Comparing methods with experiment: lattice constant c

hexagonal perovskite Ba5Ta4O15
- expt.: 11.82 Å (298 K, powder X-ray diffraction)
- expt.: 11.802 Å (powder XRD)
- expt.: 11.82 Å (5H)
- calculated, PBE0: 11.86 Å
- calculated, GGA-PBE: 11.95 Å
- calculated, DFT-LDA: 11.63 Å
- calculated, r²SCAN: 11.85 Å
- calculated, HSE: 11.86 Å

NbMn2 Laves phase
- expt.: 7.969 Å (MgZn2 type (C14))
- calculated, rev-vdW-DF2: 7.858 Å
- calculated, optB86b-vdW: 7.86 Å
- calculated, GGA-PBE: 7.893 Å
- calculated, DFT-LDA: 7.735 Å
- calculated, GGA-PBEsol: 7.792 Å

Sr3CdIrO6 (R-3c)
- expt.: 11.604 Å (powder)
- calculated, DFT-LDA: 11.58 Å

EuNi4B (P6/mmm)
- expt.: 6.947 Å (298 K)
- calculated, PBE+U: 6.849 Å

CsNaS (P4/nmm)
- expt.: 7.856 Å (diffraction)
- calculated, GGA-PBE: 7.973 Å
- calculated, HSE: 7.89 Å
- calculated, GGA-PBEsol: 7.812 Å

hexagonal CsAlF4 (P-62m)
- expt.: 3.713 Å (diffraction)
- calculated, HSE: 3.728 Å

NiCN2 (P63/mmc)
- expt.: 9.272 Å (single crystal, 293 K, single-crystal X-ray diffraction)
- calculated, GGA-PBEsol: 9.136 Å

CaGa4 (I4/mmm)
- expt.: 10.65 Å (BaAl4 type)
- calculated, GGA-PBE: 10.83 Å
- calculated, r²SCAN: 10.62 Å